Task: estimate the r2SCAN result for a (10-10)-oriented surface of Cu2BaGeS4 in P3_121, #152 (outermost layer S, subsurface Ge, from the bulk band edges).
Answer: valence band maximum below the vacuum level 4.77 eV

Q: What does HSE06 give for a (001)-oriented surface of perovskite TiYO3 in Pnma, #62 (outermost layer 2 O, subsurface O, from the bulk band edges)?
A: The valence band maximum below the vacuum level is 3.05 eV.

Task: estimate the r2SCAN+rVV10 result for a (10-1)-oriented surface of ZnSr2SbN in P2_1/m, #11 (outermost layer Sb, subsurface Sr, from the bulk band edges).
Answer: valence band maximum below the vacuum level 3.56 eV

Q: What does HSE06 give for a (010)-oriented surface of Fe2Y2Ba4O11 in Pmc2_1, #26 (outermost layer O, subsurface 2 O, from the bulk band edges)?
A: The valence band maximum below the vacuum level is 5.60 eV.

Q: What does r2SCAN give for a (010)-oriented surface of barium aluminate in P2_12_12_1, #19 (outermost layer Ba2O2, subsurface 2 Al, from the bulk band edges)?
A: The valence band maximum below the vacuum level is 5.21 eV.

Task: estimate the r2SCAN result for a (110)-oriented surface of ZrBa6O8 in Fm-3m, #225 (outermost layer a half-occupied layer of Ba, subsurface 2 O, from the bulk band edges).
Answer: valence band maximum below the vacuum level 2.98 eV

Task: estimate the HSE06 result for a (21-30)-oriented surface of Pr4NS3Cl3 in P6_3mc, #186 (outermost layer Cl (out of SCl), subsurface SCl (out of PrNSCl), a half-occupied layer of Pr, a half-occupied layer of Pr, SCl, a half-occupied layer of Pr, PrN (out of PrNSCl), S (out of SCl) and SCl, from the bulk band edges) (remark: 4f levels left out).
Answer: valence band maximum below the vacuum level 6.42 eV

Q: What does HSE06 give for a (001)-oriented surface of Be4Te3Se in P-4m2, #115 (outermost layer a half-occupied layer of Be, subsurface Te, Be and Se, from the bulk band edges)?
A: The valence band maximum below the vacuum level is 5.43 eV.

Task: estimate the HSE06 result for the (011) surface of SrSnO3 in Imma (ending in half a plane of O over Sr, from the bulk band edges).
Answer: valence band maximum below the vacuum level 5.99 eV
In the lab, SrSnO3 (Pnma) shows an ionisation energy of 7.923 eV (film, 11 nm, in situ UPS).

Task: estimate the HSE06 result for a (010)-oriented surface of Ge2O7S in Pmn2_1, #31 (outermost layer O (out of 3 O), subsurface S, 2 O (out of 3 O) and O, from the bulk band edges).
Answer: valence band maximum below the vacuum level 10.47 eV

Task: estimate the r2SCAN result for a (01-12)-oriented surface of MgAgF3 in R-3c, #167 (outermost layer AgF, subsurface F, from the bulk band edges).
Answer: valence band maximum below the vacuum level 6.55 eV

Task: estimate the r2SCAN result for a (100)-oriented surface of SnHfBa2O6 in Fm-3m, #225 (outermost layer Ba2O2, subsurface HfSnO4, from the bulk band edges).
Answer: valence band maximum below the vacuum level 4.06 eV

Q: What does r2SCAN+U give for a (001)-oriented surface of V3BaO8 in P2_1/m, #11 (outermost layer O, subsurface Ba, from the bulk band edges)?
A: The valence band maximum below the vacuum level is 4.78 eV.

Q: What does r2SCAN give for the (112) surface of Cu4TiTe4 in I-42m (ending in Ti over 4 Te, from the bulk band edges)?
A: The valence band maximum below the vacuum level is 4.24 eV.

Q: What does r2SCAN+U give for a (20-1)-oriented surface of VY2O5 in C2/c, #15 (outermost layer O, subsurface O, from the bulk band edges)?
A: The valence band maximum below the vacuum level is 3.94 eV.

Task: estimate the HSE06 result for a (10-10)-oriented surface of alpha-manganese telluride (outermost layer Te, subsurface 2 Mn, from the bulk band edges).
Answer: valence band maximum below the vacuum level 5.54 eV
Experimentally, MnTe (P63mc) has an ionisation energy of 5 eV (film, UPS work function plus XPS valence-band maximum).

Q: What does HSE06 give for a (101)-oriented surface of chalcopyrite silver gallium telluride (outermost layer Ag, subsurface Te, from the bulk band edges)?
A: The valence band maximum below the vacuum level is 5.26 eV.

Q: What does r2SCAN+rVV10 give for a (110)-oriented surface of AlAgTeSe in Cc, #9 (outermost layer Ag, subsurface Te, from the bulk band edges)?
A: The valence band maximum below the vacuum level is 5.47 eV.

Task: estimate the r2SCAN result for a (100)-oriented surface of Ag2CuN4O12 in P-1, #2 (outermost layer 2 O (out of NO3), subsurface NO, a half-occupied layer of O and N, from the bulk band edges).
Answer: valence band maximum below the vacuum level 6.98 eV

Q: What does r2SCAN give for the (001) surface of BeZnSn2As4 in I-4 (ending in half a plane of As over BeSn, from the bulk band edges)?
A: The valence band maximum below the vacuum level is 5.15 eV.

Q: What does HSE06 give for a (0001)-oriented surface of swedenborgite (Be4NaSbO7) (outermost layer Sb, subsurface 4 O, from the bulk band edges)?
A: The valence band maximum below the vacuum level is 6.79 eV.

Task: estimate the HSE06 result for a (0001)-oriented surface of yttrium scandate in R-3, #148 (outermost layer Y, subsurface 3 O, from the bulk band edges).
Answer: valence band maximum below the vacuum level 4.61 eV

Q: What does r2SCAN give for a (100)-oriented surface of Ru3Sr2O8 in C2/m, #12 (outermost layer Sr, subsurface 4 O, from the bulk band edges) (remark: The ionisation energy lies outside the usual range, so it may be wrong)?
A: The valence band maximum below the vacuum level is 1.78 eV.

Q: What does r2SCAN+rVV10 give for the (11-1) surface of Li2SnSe3 in Cc (ending in Sn over Li, from the bulk band edges)?
A: The valence band maximum below the vacuum level is 6.06 eV.